AlAsO$_4$ in No. 141
functional: DD-RSH-CAM
calculated direct gap E$_g$,dir: 6.927 eV

SeOF2 in P21/m
functional: rVV10
min. optical phonon freq. at Γ (imag. as negative): 58.24 cm⁻¹

Zn4Sn3GeN8 in P1
functional: GGA-PBEsol
remark: without LO-TO splitting
highest phonon wavenumber at q = 0 (without LO–TO splitting): 685 cm⁻¹

GeSc in No. 63, sheared by +4.5% between the [001] and [100] axes
functional: r²SCAN
mean nearest-neighbor separation: 2.671 Å
min. Ge–1NN distance: 2.611 Å
longest center-to-vertex distance in the Ge coordination polyhedron: 3.038 Å

CdPb$_3$S$_5$Sn in No. 160
functional: HSE
V/N: 24.8 Å³ per atom

Bi$_2$InTl in No. 122
functional: r2SCAN+SOC
density of states N(E) averaged over approximately E$_F$ ± 0.2 eV: 0.157 states/eV per atom

Ga$_6$InP$_7$ in No. 44
functional: GGA-PBEsol
V/N: 20.8 Å³ per atom

Ag$_2$Al$_2$Mg in No. 12, biaxially strained by +2.4% in the (001) plane
functional: HSE
calculated bandgap energy: 0.00 eV

ordered In$_{0.8}$Ga$_{0.2}$P$_{0.6}$Sb$_{0.4}$ in No. 160
functional: HSE
calculated bandgap energy: 0.00 eV

AgInTe$_2$ in No. 122
functional: HSE
V/N: 34.2 Å³ per atom
measured: volume = 33.02 Å³/atom (diffraction)

AlMg$_3$ in No. 221
functional: r²SCAN
ΔE$_f$: 0.02 eV per atom

PbB2ZrS6 in R-3
functional: TASK
directionally averaged hole effective mass (harmonic mean): 0.701 m_0